Experiment gives ZnTe (F-43m) a thermal conductivity of 18 W/(m K) (300 K).
Q: What does r2SCAN+rVV10 give for ZnTe?
A: The BTE-calculated LTC along the a axis at 300 K using r2SCAN is 20.56 W/m·K, the κ_L along b at 300 K (r2SCAN, phonon BTE) is 20.56 W/m·K, the c-axis lattice thermal conductivity at 300 K from the Boltzmann transport equation with r2SCAN is 20.56 W/m·K, the κ-weighted median phonon MFP (r2SCAN, BTE, 300 K) is 457.7 nm, the isotropic average of the lattice thermal conductivity tensor at 300 K without isotopic disorder (phonon Boltzmann equation, r2SCAN meta-GGA) is 21.50 W/m·K and the four-phonon contribution to the total scattering rate of heat-carrying phonons at 300 K (BTE, r2SCAN) is 27.0 %.

Measurements on InTe (I4/mcm) find a thermal conductivity of 0.5 W/(m K) (300 K, lattice part, approximate) and a thermal conductivity of 1.2 W/(m K) (single crystal, along c, 300 K, less the electrons' part, PPMS thermal transport option).
Q: What does r2SCAN+rVV10 give for InTe in P6_3/mmc?
A: The BTE-calculated LTC along the a axis at 300 K using r2SCAN is 7.66 W/m·K, the κ_L along b at 300 K (r2SCAN, phonon BTE) is 7.66 W/m·K, the c-axis lattice thermal conductivity at 300 K from the Boltzmann transport equation with r2SCAN is 1.32 W/m·K, the κ-weighted median phonon MFP (r2SCAN, BTE, 300 K) is 103.4 nm, the isotropic average of the lattice thermal conductivity tensor at 300 K without isotopic disorder (phonon Boltzmann equation, r2SCAN meta-GGA) is 5.63 W/m·K and the four-phonon contribution to the total scattering rate of heat-carrying phonons at 300 K (BTE, r2SCAN) is 18.5 %.

Task: estimate the r2SCAN meta-GGA result for BaCu2SnSe4 in Ama2.
Answer: BTE-calculated LTC along the a axis at 300 K using r2SCAN 1.18 W/m·K, κ_L along b at 300 K (r2SCAN, phonon BTE) 0.96 W/m·K, c-axis lattice thermal conductivity at 300 K from the Boltzmann transport equation with r2SCAN 1.36 W/m·K, κ-weighted median phonon MFP (r2SCAN, BTE, 300 K) 33.4 nm, isotropic average of the lattice thermal conductivity tensor at 300 K without isotopic disorder (phonon Boltzmann equation, r2SCAN meta-GGA) 1.17 W/m·K and four-phonon contribution to the total scattering rate of heat-carrying phonons at 300 K (BTE, r2SCAN) 7.3 %

Q: What does r2SCAN meta-GGA give for LiRhHfO4 in Imma?
A: The BTE-calculated LTC along the a axis at 300 K using r2SCAN is 14.87 W/m·K, the κ_L along b at 300 K (r2SCAN, phonon BTE) is 14.49 W/m·K, the c-axis lattice thermal conductivity at 300 K from the Boltzmann transport equation with r2SCAN is 7.76 W/m·K, the κ-weighted median phonon MFP (r2SCAN, BTE, 300 K) is 55.2 nm, the isotropic average of the lattice thermal conductivity tensor at 300 K without isotopic disorder (phonon Boltzmann equation, r2SCAN meta-GGA) is 12.42 W/m·K and the four-phonon contribution to the total scattering rate of heat-carrying phonons at 300 K (BTE, r2SCAN) is 13.1 %.

Q: What does r2SCAN+rVV10 give for La2GaTe in Cmcm (remark: without scattering by electrons or spins; metallic, and in good metals electrons carry most of the heat; the lattice part leaves out scattering by electrons, so may be too high)?
A: The BTE-calculated LTC along the a axis at 300 K using r2SCAN is 6.52 W/m·K, the κ_L along b at 300 K (r2SCAN, phonon BTE) is 2.26 W/m·K, the c-axis lattice thermal conductivity at 300 K from the Boltzmann transport equation with r2SCAN is 6.20 W/m·K, the isotropic average of the lattice thermal conductivity tensor at 300 K without isotopic disorder (phonon Boltzmann equation, r2SCAN meta-GGA) is 5.04 W/m·K and the κ_L along the highest-κ direction at 300 K (r2SCAN, BTE) is 6.52 W/m·K.

Q: What does r2SCAN meta-GGA give for LaV3O9 in P2_1/m?
A: The BTE-calculated LTC along the a axis at 300 K using r2SCAN is 1.65 W/m·K, the κ_L along b at 300 K (r2SCAN, phonon BTE) is 2.78 W/m·K, the c-axis lattice thermal conductivity at 300 K from the Boltzmann transport equation with r2SCAN is 1.96 W/m·K, the κ-weighted median phonon MFP (r2SCAN, BTE, 300 K) is 9.2 nm, the isotropic average of the lattice thermal conductivity tensor at 300 K without isotopic disorder (phonon Boltzmann equation, r2SCAN meta-GGA) is 2.10 W/m·K and the four-phonon contribution to the total scattering rate of heat-carrying phonons at 300 K (BTE, r2SCAN) is 13.0 %.

Task: estimate the r2SCAN meta-GGA result for ordered Ga0.5Al0.5As0.5P0.5 in R3m.
Answer: BTE-calculated LTC along the a axis at 300 K using r2SCAN 51.76 W/m·K, κ_L along b at 300 K (r2SCAN, phonon BTE) 51.76 W/m·K, c-axis lattice thermal conductivity at 300 K from the Boltzmann transport equation with r2SCAN 45.46 W/m·K, κ-weighted median phonon MFP (r2SCAN, BTE, 300 K) 283.8 nm, isotropic average of the lattice thermal conductivity tensor at 300 K without isotopic disorder (phonon Boltzmann equation, r2SCAN meta-GGA) 51.03 W/m·K and four-phonon contribution to the total scattering rate of heat-carrying phonons at 300 K (BTE, r2SCAN) 8.0 %

Q: What does r2SCAN meta-GGA give for Sc3MoO6 in R-3 (remark: without scattering by spins)?
A: The BTE-calculated LTC along the a axis at 300 K using r2SCAN is 11.13 W/m·K, the κ_L along b at 300 K (r2SCAN, phonon BTE) is 11.13 W/m·K, the c-axis lattice thermal conductivity at 300 K from the Boltzmann transport equation with r2SCAN is 11.40 W/m·K, the isotropic average of the lattice thermal conductivity tensor at 300 K without isotopic disorder (phonon Boltzmann equation, r2SCAN meta-GGA) is 11.36 W/m·K and the κ_L along the highest-κ direction at 300 K (r2SCAN, BTE) is 11.40 W/m·K.

Experimentally, LiGaO2 (Pna21) has a thermal conductivity of 17 W/(m K) (single crystal, 295 K, 3-omega).
Task: estimate the r2SCAN meta-GGA result for LiGaO2 in Pna21.
Answer: BTE-calculated LTC along the a axis at 300 K using r2SCAN 21.91 W/m·K, κ_L along b at 300 K (r2SCAN, phonon BTE) 20.14 W/m·K, c-axis lattice thermal conductivity at 300 K from the Boltzmann transport equation with r2SCAN 23.31 W/m·K, κ-weighted median phonon MFP (r2SCAN, BTE, 300 K) 125.1 nm, isotropic average of the lattice thermal conductivity tensor at 300 K without isotopic disorder (phonon Boltzmann equation, r2SCAN meta-GGA) 22.23 W/m·K and four-phonon contribution to the total scattering rate of heat-carrying phonons at 300 K (BTE, r2SCAN) 4.0 %

Q: What does r2SCAN+rVV10 give for In2AlAs3 in I-4m2?
A: The BTE-calculated LTC along the a axis at 300 K using r2SCAN is 20.22 W/m·K, the κ_L along b at 300 K (r2SCAN, phonon BTE) is 20.22 W/m·K, the c-axis lattice thermal conductivity at 300 K from the Boltzmann transport equation with r2SCAN is 12.76 W/m·K, the κ-weighted median phonon MFP (r2SCAN, BTE, 300 K) is 268.3 nm, the isotropic average of the lattice thermal conductivity tensor at 300 K without isotopic disorder (phonon Boltzmann equation, r2SCAN meta-GGA) is 17.76 W/m·K and the four-phonon contribution to the total scattering rate of heat-carrying phonons at 300 K (BTE, r2SCAN) is 15.2 %.

Q: What does r2SCAN meta-GGA give for CdGaON in Pca2_1?
A: The BTE-calculated LTC along the a axis at 300 K using r2SCAN is 12.99 W/m·K, the κ_L along b at 300 K (r2SCAN, phonon BTE) is 12.17 W/m·K, the c-axis lattice thermal conductivity at 300 K from the Boltzmann transport equation with r2SCAN is 16.84 W/m·K, the κ-weighted median phonon MFP (r2SCAN, BTE, 300 K) is 124.3 nm, the isotropic average of the lattice thermal conductivity tensor at 300 K without isotopic disorder (phonon Boltzmann equation, r2SCAN meta-GGA) is 14.61 W/m·K and the four-phonon contribution to the total scattering rate of heat-carrying phonons at 300 K (BTE, r2SCAN) is 7.3 %.

Q: What does r2SCAN+rVV10 give for PSe2 in P2_1?
A: The BTE-calculated LTC along the a axis at 300 K using r2SCAN is 0.98 W/m·K, the κ_L along b at 300 K (r2SCAN, phonon BTE) is 0.67 W/m·K, the c-axis lattice thermal conductivity at 300 K from the Boltzmann transport equation with r2SCAN is 0.96 W/m·K, the κ-weighted median phonon MFP (r2SCAN, BTE, 300 K) is 19.6 nm, the isotropic average of the lattice thermal conductivity tensor at 300 K without isotopic disorder (phonon Boltzmann equation, r2SCAN meta-GGA) is 0.91 W/m·K and the four-phonon contribution to the total scattering rate of heat-carrying phonons at 300 K (BTE, r2SCAN) is 8.0 %.

Q: What does r2SCAN meta-GGA give for Sr3P4 in Fdd2?
A: The BTE-calculated LTC along the a axis at 300 K using r2SCAN is 2.39 W/m·K, the κ_L along b at 300 K (r2SCAN, phonon BTE) is 2.03 W/m·K, the c-axis lattice thermal conductivity at 300 K from the Boltzmann transport equation with r2SCAN is 2.58 W/m·K, the κ-weighted median phonon MFP (r2SCAN, BTE, 300 K) is 43.2 nm, the isotropic average of the lattice thermal conductivity tensor at 300 K without isotopic disorder (phonon Boltzmann equation, r2SCAN meta-GGA) is 2.34 W/m·K and the four-phonon contribution to the total scattering rate of heat-carrying phonons at 300 K (BTE, r2SCAN) is 5.8 %.

Task: estimate the r2SCAN meta-GGA result for ordered CaZr0.5Ti0.5GeO5 in P-1.
Answer: BTE-calculated LTC along the a axis at 300 K using r2SCAN 3.07 W/m·K, κ_L along b at 300 K (r2SCAN, phonon BTE) 3.56 W/m·K, c-axis lattice thermal conductivity at 300 K from the Boltzmann transport equation with r2SCAN 2.89 W/m·K, κ-weighted median phonon MFP (r2SCAN, BTE, 300 K) 11.2 nm, isotropic average of the lattice thermal conductivity tensor at 300 K without isotopic disorder (phonon Boltzmann equation, r2SCAN meta-GGA) 3.22 W/m·K and four-phonon contribution to the total scattering rate of heat-carrying phonons at 300 K (BTE, r2SCAN) 12.8 %

Task: estimate the r2SCAN meta-GGA result for CuRh(SO4)2 in C2/m.
Answer: BTE-calculated LTC along the a axis at 300 K using r2SCAN 2.12 W/m·K, κ_L along b at 300 K (r2SCAN, phonon BTE) 2.59 W/m·K, c-axis lattice thermal conductivity at 300 K from the Boltzmann transport equation with r2SCAN 1.06 W/m·K, κ-weighted median phonon MFP (r2SCAN, BTE, 300 K) 3.0 nm, isotropic average of the lattice thermal conductivity tensor at 300 K without isotopic disorder (phonon Boltzmann equation, r2SCAN meta-GGA) 1.95 W/m·K and four-phonon contribution to the total scattering rate of heat-carrying phonons at 300 K (BTE, r2SCAN) 30.3 %

Task: estimate the r2SCAN meta-GGA result for AlRuO4 in P2_1/c (remark: without scattering by spins).
Answer: BTE-calculated LTC along the a axis at 300 K using r2SCAN 24.39 W/m·K, κ_L along b at 300 K (r2SCAN, phonon BTE) 23.36 W/m·K, c-axis lattice thermal conductivity at 300 K from the Boltzmann transport equation with r2SCAN 28.90 W/m·K, isotropic average of the lattice thermal conductivity tensor at 300 K without isotopic disorder (phonon Boltzmann equation, r2SCAN meta-GGA) 27.07 W/m·K and κ_L along the highest-κ direction at 300 K (r2SCAN, BTE) 31.68 W/m·K

Q: What does r2SCAN+rVV10 give for Si2Te in Cmcm (remark: without scattering by electrons)?
A: The BTE-calculated LTC along the a axis at 300 K using r2SCAN is 25.43 W/m·K, the κ_L along b at 300 K (r2SCAN, phonon BTE) is 1.29 W/m·K, the c-axis lattice thermal conductivity at 300 K from the Boltzmann transport equation with r2SCAN is 17.40 W/m·K, the isotropic average of the lattice thermal conductivity tensor at 300 K without isotopic disorder (phonon Boltzmann equation, r2SCAN meta-GGA) is 15.96 W/m·K and the κ_L along the highest-κ direction at 300 K (r2SCAN, BTE) is 25.43 W/m·K.

Q: What does r2SCAN meta-GGA give for ZrSnO4 in Cmmm?
A: The BTE-calculated LTC along the a axis at 300 K using r2SCAN is 24.23 W/m·K, the κ_L along b at 300 K (r2SCAN, phonon BTE) is 25.89 W/m·K, the c-axis lattice thermal conductivity at 300 K from the Boltzmann transport equation with r2SCAN is 39.19 W/m·K, the κ-weighted median phonon MFP (r2SCAN, BTE, 300 K) is 63.1 nm, the isotropic average of the lattice thermal conductivity tensor at 300 K without isotopic disorder (phonon Boltzmann equation, r2SCAN meta-GGA) is 30.62 W/m·K and the four-phonon contribution to the total scattering rate of heat-carrying phonons at 300 K (BTE, r2SCAN) is 3.7 %.

Task: estimate the r2SCAN meta-GGA result for CuGaSnSe4 in I-4.
Answer: BTE-calculated LTC along the a axis at 300 K using r2SCAN 4.95 W/m·K, κ_L along b at 300 K (r2SCAN, phonon BTE) 4.95 W/m·K, c-axis lattice thermal conductivity at 300 K from the Boltzmann transport equation with r2SCAN 6.07 W/m·K, κ-weighted median phonon MFP (r2SCAN, BTE, 300 K) 89.7 nm, isotropic average of the lattice thermal conductivity tensor at 300 K without isotopic disorder (phonon Boltzmann equation, r2SCAN meta-GGA) 5.43 W/m·K and four-phonon contribution to the total scattering rate of heat-carrying phonons at 300 K (BTE, r2SCAN) 10.5 %

Task: estimate the r2SCAN meta-GGA result for La6MoO12 in R-3.
Answer: BTE-calculated LTC along the a axis at 300 K using r2SCAN 2.81 W/m·K, κ_L along b at 300 K (r2SCAN, phonon BTE) 2.81 W/m·K, c-axis lattice thermal conductivity at 300 K from the Boltzmann transport equation with r2SCAN 3.69 W/m·K, κ-weighted median phonon MFP (r2SCAN, BTE, 300 K) 41.9 nm, isotropic average of the lattice thermal conductivity tensor at 300 K without isotopic disorder (phonon Boltzmann equation, r2SCAN meta-GGA) 3.11 W/m·K and four-phonon contribution to the total scattering rate of heat-carrying phonons at 300 K (BTE, r2SCAN) 6.0 %

Task: estimate the r2SCAN meta-GGA result for SrGa2As2 in P2/m.
Answer: BTE-calculated LTC along the a axis at 300 K using r2SCAN 4.35 W/m·K, κ_L along b at 300 K (r2SCAN, phonon BTE) 5.77 W/m·K, c-axis lattice thermal conductivity at 300 K from the Boltzmann transport equation with r2SCAN 3.87 W/m·K, κ-weighted median phonon MFP (r2SCAN, BTE, 300 K) 35.9 nm, isotropic average of the lattice thermal conductivity tensor at 300 K without isotopic disorder (phonon Boltzmann equation, r2SCAN meta-GGA) 4.72 W/m·K and four-phonon contribution to the total scattering rate of heat-carrying phonons at 300 K (BTE, r2SCAN) 5.2 %

Task: estimate the r2SCAN meta-GGA result for ZnBe2Se3 in Cc.
Answer: BTE-calculated LTC along the a axis at 300 K using r2SCAN 20.08 W/m·K, κ_L along b at 300 K (r2SCAN, phonon BTE) 17.50 W/m·K, c-axis lattice thermal conductivity at 300 K from the Boltzmann transport equation with r2SCAN 20.29 W/m·K, κ-weighted median phonon MFP (r2SCAN, BTE, 300 K) 200.6 nm, isotropic average of the lattice thermal conductivity tensor at 300 K without isotopic disorder (phonon Boltzmann equation, r2SCAN meta-GGA) 20.90 W/m·K and four-phonon contribution to the total scattering rate of heat-carrying phonons at 300 K (BTE, r2SCAN) 6.3 %

Task: estimate the r2SCAN meta-GGA result for Cu3Te2S in Cmcm (remark: without scattering by electrons; metallic, and in good metals electrons carry most of the heat; the lattice part leaves out scattering by electrons, so may be too high).
Answer: BTE-calculated LTC along the a axis at 300 K using r2SCAN 2.88 W/m·K, κ_L along b at 300 K (r2SCAN, phonon BTE) 2.86 W/m·K, c-axis lattice thermal conductivity at 300 K from the Boltzmann transport equation with r2SCAN 1.42 W/m·K, isotropic average of the lattice thermal conductivity tensor at 300 K without isotopic disorder (phonon Boltzmann equation, r2SCAN meta-GGA) 2.40 W/m·K and κ_L along the highest-κ direction at 300 K (r2SCAN, BTE) 2.88 W/m·K

Task: estimate the r2SCAN meta-GGA result for Zn3WN4 in Pmn21.
Answer: BTE-calculated LTC along the a axis at 300 K using r2SCAN 36.89 W/m·K, κ_L along b at 300 K (r2SCAN, phonon BTE) 33.15 W/m·K, c-axis lattice thermal conductivity at 300 K from the Boltzmann transport equation with r2SCAN 41.30 W/m·K, κ-weighted median phonon MFP (r2SCAN, BTE, 300 K) 213.3 nm, isotropic average of the lattice thermal conductivity tensor at 300 K without isotopic disorder (phonon Boltzmann equation, r2SCAN meta-GGA) 42.02 W/m·K and four-phonon contribution to the total scattering rate of heat-carrying phonons at 300 K (BTE, r2SCAN) 8.2 %

Task: estimate the r2SCAN meta-GGA result for ordered Cd0.8Zn0.2O in I-4.
Answer: BTE-calculated LTC along the a axis at 300 K using r2SCAN 7.97 W/m·K, κ_L along b at 300 K (r2SCAN, phonon BTE) 7.97 W/m·K, c-axis lattice thermal conductivity at 300 K from the Boltzmann transport equation with r2SCAN 7.51 W/m·K, κ-weighted median phonon MFP (r2SCAN, BTE, 300 K) 56.5 nm, isotropic average of the lattice thermal conductivity tensor at 300 K without isotopic disorder (phonon Boltzmann equation, r2SCAN meta-GGA) 7.98 W/m·K and four-phonon contribution to the total scattering rate of heat-carrying phonons at 300 K (BTE, r2SCAN) 14.4 %

Q: What does r2SCAN+rVV10 give for Mg2ZnSe2S in Cmc2_1?
A: The BTE-calculated LTC along the a axis at 300 K using r2SCAN is 9.38 W/m·K, the κ_L along b at 300 K (r2SCAN, phonon BTE) is 10.20 W/m·K, the c-axis lattice thermal conductivity at 300 K from the Boltzmann transport equation with r2SCAN is 10.59 W/m·K, the κ-weighted median phonon MFP (r2SCAN, BTE, 300 K) is 135.8 nm, the isotropic average of the lattice thermal conductivity tensor at 300 K without isotopic disorder (phonon Boltzmann equation, r2SCAN meta-GGA) is 10.44 W/m·K and the four-phonon contribution to the total scattering rate of heat-carrying phonons at 300 K (BTE, r2SCAN) is 11.7 %.

Task: estimate the r2SCAN meta-GGA result for chalcopyrite CuAlSe2 in I-42d.
Answer: BTE-calculated LTC along the a axis at 300 K using r2SCAN 5.46 W/m·K, κ_L along b at 300 K (r2SCAN, phonon BTE) 5.46 W/m·K, c-axis lattice thermal conductivity at 300 K from the Boltzmann transport equation with r2SCAN 6.00 W/m·K, κ-weighted median phonon MFP (r2SCAN, BTE, 300 K) 134.2 nm, isotropic average of the lattice thermal conductivity tensor at 300 K without isotopic disorder (phonon Boltzmann equation, r2SCAN meta-GGA) 5.68 W/m·K and four-phonon contribution to the total scattering rate of heat-carrying phonons at 300 K (BTE, r2SCAN) 15.9 %

Task: estimate the r2SCAN+rVV10 result for ordered CuGa0.5Al0.5Se2 in I-4.
Answer: BTE-calculated LTC along the a axis at 300 K using r2SCAN 7.58 W/m·K, κ_L along b at 300 K (r2SCAN, phonon BTE) 7.58 W/m·K, c-axis lattice thermal conductivity at 300 K from the Boltzmann transport equation with r2SCAN 7.30 W/m·K, κ-weighted median phonon MFP (r2SCAN, BTE, 300 K) 255.8 nm, isotropic average of the lattice thermal conductivity tensor at 300 K without isotopic disorder (phonon Boltzmann equation, r2SCAN meta-GGA) 7.55 W/m·K and four-phonon contribution to the total scattering rate of heat-carrying phonons at 300 K (BTE, r2SCAN) 15.0 %

Task: estimate the r2SCAN+rVV10 result for Ag2GaTe3 in Cc (remark: without scattering by electrons; metallic, and in good metals electrons carry most of the heat; the lattice part leaves out scattering by electrons, so may be too high).
Answer: BTE-calculated LTC along the a axis at 300 K using r2SCAN 1.65 W/m·K, κ_L along b at 300 K (r2SCAN, phonon BTE) 1.48 W/m·K, c-axis lattice thermal conductivity at 300 K from the Boltzmann transport equation with r2SCAN 1.64 W/m·K, isotropic average of the lattice thermal conductivity tensor at 300 K without isotopic disorder (phonon Boltzmann equation, r2SCAN meta-GGA) 1.58 W/m·K and κ_L along the highest-κ direction at 300 K (r2SCAN, BTE) 1.69 W/m·K

Q: What does r2SCAN meta-GGA give for NaTa3O8 in P2_1/c?
A: The BTE-calculated LTC along the a axis at 300 K using r2SCAN is 3.19 W/m·K, the κ_L along b at 300 K (r2SCAN, phonon BTE) is 4.96 W/m·K, the c-axis lattice thermal conductivity at 300 K from the Boltzmann transport equation with r2SCAN is 2.83 W/m·K, the κ-weighted median phonon MFP (r2SCAN, BTE, 300 K) is 38.1 nm, the isotropic average of the lattice thermal conductivity tensor at 300 K without isotopic disorder (phonon Boltzmann equation, r2SCAN meta-GGA) is 3.60 W/m·K and the four-phonon contribution to the total scattering rate of heat-carrying phonons at 300 K (BTE, r2SCAN) is 4.3 %.

Q: What does r2SCAN meta-GGA give for Cu2AlBSe4 in I-4?
A: The BTE-calculated LTC along the a axis at 300 K using r2SCAN is 4.87 W/m·K, the κ_L along b at 300 K (r2SCAN, phonon BTE) is 4.87 W/m·K, the c-axis lattice thermal conductivity at 300 K from the Boltzmann transport equation with r2SCAN is 5.37 W/m·K, the κ-weighted median phonon MFP (r2SCAN, BTE, 300 K) is 112.2 nm, the isotropic average of the lattice thermal conductivity tensor at 300 K without isotopic disorder (phonon Boltzmann equation, r2SCAN meta-GGA) is 5.12 W/m·K and the four-phonon contribution to the total scattering rate of heat-carrying phonons at 300 K (BTE, r2SCAN) is 8.6 %.

Q: What does r2SCAN meta-GGA give for La2C2Te in C2/c (remark: without scattering by electrons; metallic, and in good metals electrons carry most of the heat; the lattice part leaves out scattering by electrons, so may be too high)?
A: The BTE-calculated LTC along the a axis at 300 K using r2SCAN is 4.53 W/m·K, the κ_L along b at 300 K (r2SCAN, phonon BTE) is 2.50 W/m·K, the c-axis lattice thermal conductivity at 300 K from the Boltzmann transport equation with r2SCAN is 2.82 W/m·K, the isotropic average of the lattice thermal conductivity tensor at 300 K without isotopic disorder (phonon Boltzmann equation, r2SCAN meta-GGA) is 3.34 W/m·K and the κ_L along the highest-κ direction at 300 K (r2SCAN, BTE) is 4.56 W/m·K.